| Compound | Symmetry | System | Functional | Remark | Result | experimental value |
|---|---|---|---|---|---|---|
| CaFe2Si2 | Fmmm, orthorhombic | - | HSEsol | - | electronic density of states near the Fermi level (within about 0.4 eV) 0.451 states/eV per atom; spin polarisation near the Fermi level -16.15 %; largest atomic spin magnetic moment 2.896 μ_B | - |
| HgPd2Cu3 | P-3m1, trigonal | - | HSE06 hybrid DFT | - | electronic density of states near the Fermi level (within about 0.4 eV) 0.263 states/eV per atom; largest normal-mode wavenumber at the simulation cell's Brillouin-zone center 196.2 cm^-1 | - |
| LaCuAl2Ga | Fmm2 | - | r2SCAN meta-GGA | - | electronic density of states near the Fermi level (within about 0.4 eV) 0.299 states/eV per atom; largest normal-mode wavenumber at the simulation cell's Brillouin-zone center 312.0 cm^-1; mixing energy relative to LaCuGa3 and LaCuAl3 in the I4mm structure -47.70 meV/atom | - |
| YNiIn2 | Cmcm, orthorhombic | - | DFT-LDA | - | electronic density of states near the Fermi level (within about 0.4 eV) 0.493 states/eV per atom | - |
| Ti2WAl9 | Fmmm | - | DFT-LDA | - | electronic density of states near the Fermi level (within about 0.4 eV) 0.303 states/eV per atom | - |
| Sr6Ag3AlSn2 | C2, monoclinic | uniaxially strained by +2% along [001], zero transverse strain | AM05 | - | electronic density of states near the Fermi level (within about 0.4 eV) 0.705 states/eV per atom | - |
| Ta4PdPt5 | Amm2, orthorhombic | - | vdW-DF2 | - | electronic density of states near the Fermi level (within about 0.4 eV) 0.738 states/eV per atom; mixing energy relative to Ta2Pd3 and Ta2Pt3 in the I4/mmm structure -15.59 meV/atom | - |
| HfZr5Rh4Cu2 | I4mm, tetragonal | (110) in-plane biaxial strain of +1.5% | HSE06 hybrid DFT | - | electronic density of states near the Fermi level (within about 0.4 eV) 0.622 states/eV per atom; strain energy 2.097 meV/atom; average in-plane stress (tensile positive) 1.712 GPa | - |
| LaPt2Ag2 | Fmmm | - | optPBE-vdW | - | electronic density of states near the Fermi level (within about 0.4 eV) 0.386 states/eV per atom; largest normal-mode wavenumber at the simulation cell's Brillouin-zone center 179.2 cm^-1 | - |
| Ti5Ga | Cmmm, orthorhombic | - | r2SCAN meta-GGA | - | electronic density of states near the Fermi level (within about 0.4 eV) 1.182 states/eV per atom; largest normal-mode wavenumber at the simulation cell's Brillouin-zone center 263.9 cm^-1 | - |
| ScTiP | P4/nmm, tetragonal | - | DFT (PBEsol) | - | electronic density of states near the Fermi level (within about 0.4 eV) 0.802 states/eV per atom | - |
| W2Al | I4/mcm, tetragonal | - | LAK | - | electronic density of states near the Fermi level (within about 0.4 eV) 0.524 states/eV per atom | - |
| Pt2Cu3Ni3 | Fmmm, orthorhombic | - | HSE06 hybrid DFT | - | electronic density of states near the Fermi level (within about 0.4 eV) 0.293 states/eV per atom; spin polarisation near the Fermi level -28.78 %; largest atomic spin magnetic moment 1.112 μ_B | - |
| AgZn5 | P-62m, hexagonal | - | DFT-LDA | - | electronic density of states near the Fermi level (within about 0.4 eV) 0.170 states/eV per atom | - |
| Y2InN | C2/m, monoclinic | - | HSE06 hybrid DFT | - | electronic density of states near the Fermi level (within about 0.4 eV) 0.409 states/eV per atom | - |
| FeGa2 | Fm-3m, cubic | - | DFT (PBEsol) | not the ground state; doubtful | electronic density of states near the Fermi level (within about 0.4 eV) 0.971 states/eV per atom; modulus of rigidity (Hill average) 43.03 GPa; polycrystalline Young's modulus (Hill) 116.2 GPa; largest normal-mode wavenumber at the simulation cell's Brillouin-zone center 269.1 cm^-1; VRH Poisson's ratio 0.350; longitudinal sound velocity vl (polycrystalline) 5.038 km/s | - |
| Zr4Si3Ge5 | Cm | - | DFT-LDA | - | electronic density of states near the Fermi level (within about 0.4 eV) 0.311 states/eV per atom | - |
| Ba3Mg3Pd3Zn2Cd | Cm, monoclinic | - | r2SCAN+SOC | - | electronic density of states near the Fermi level (within about 0.4 eV) 0.532 states/eV per atom | - |
| TiSi4TaC6 | P3m1, trigonal | (10-10) in-plane biaxial strain of +2.4% | DFT-LDA | doubtful: the average over energy may be far from the value at the Fermi level itself, and can even change the other way | electronic density of states near the Fermi level (within about 0.4 eV) 0.193 states/eV per atom | - |
| L12 ScAl3 | Pm-3m, cubic | - | r2SCAN meta-GGA | - | electronic density of states near the Fermi level (within about 0.4 eV) 0.306 states/eV per atom; modulus of rigidity (Hill average) 80.12 GPa; polycrystalline Young's modulus (Hill) 187.3 GPa; c11 198.2 GPa; c12 42.39 GPa; c44 81.63 GPa | shear modulus 68 GPa (L1_2, 298 K), Young's modulus 166 GPa (295 K) |
| bcc V | - | - | r2SCAN meta-GGA | - | electronic density of states near the Fermi level (within about 0.4 eV) 1.619 states/eV per atom | - |
| Hf8CoRhZn2 | I4/mmm, tetragonal | - | optB88-vdW | - | electronic density of states near the Fermi level (within about 0.4 eV) 0.693 states/eV per atom; spin polarisation near the Fermi level -4.56 %; largest atomic spin magnetic moment 0.596 μ_B | - |
| W6Al2GaC3 | Cm, monoclinic | - | optB86b-vdW | - | electronic density of states near the Fermi level (within about 0.4 eV) 0.604 states/eV per atom | - |
| NiPt3Al8 | Pm-3m, cubic | - | r2SCAN+rVV10 | doubtful | electronic density of states near the Fermi level (within about 0.4 eV) 0.338 states/eV per atom | - |
| V10CrMo | C2/m, monoclinic | - | N12 | - | electronic density of states near the Fermi level (within about 0.4 eV) 1.448 states/eV per atom; mixing energy relative to V5Cr and V5Mo in the Cmmm structure 4.591 meV/atom | - |
| ordered HfS1.25Te0.75 | Pm, monoclinic | +1.6% strain applied along the [100] axis | rVV10 | - | electronic density of states near the Fermi level (within about 0.4 eV) 0.174 states/eV per atom; strain energy 1.965 meV/atom; σ (uniaxial, tension positive) 1.492 GPa | - |
| In7N3As3Sb | Imm2, orthorhombic | - | r2SCAN+D3(BJ) | - | electronic density of states near the Fermi level (within about 0.4 eV) 0.124 states/eV per atom | - |
| CoCuPt8 | Cmmm, orthorhombic | - | PBEsol+SOC | - | electronic density of states near the Fermi level (within about 0.4 eV) 1.363 states/eV per atom; largest atomic spin magnetic moment 1.883 μ_B; maximum magnitude of the site-projected orbital moment 0.089 μ_B | - |
| Ta2VC3 | P4/mmm, tetragonal | - | r2SCAN meta-GGA | - | electronic density of states near the Fermi level (within about 0.4 eV) 0.421 states/eV per atom | - |
| ScPt2Ag | P4/mmm, tetragonal | - | optB88-vdW+SOC | - | electronic density of states near the Fermi level (within about 0.4 eV) 0.201 states/eV per atom | - |
| ordered Ta5Mo0.5W0.5 | C2/m, monoclinic | (001) in-plane biaxial strain of -0.75% | r2SCAN meta-GGA | - | electronic density of states near the Fermi level (within about 0.4 eV) 1.070 states/eV per atom; strain energy 1.671 meV/atom; average in-plane stress (tensile positive) -2.134 GPa | - |
| Sc3HfAl8 | P3m1, trigonal | - | BEEF-vdW | - | electronic density of states near the Fermi level (within about 0.4 eV) 0.547 states/eV per atom | - |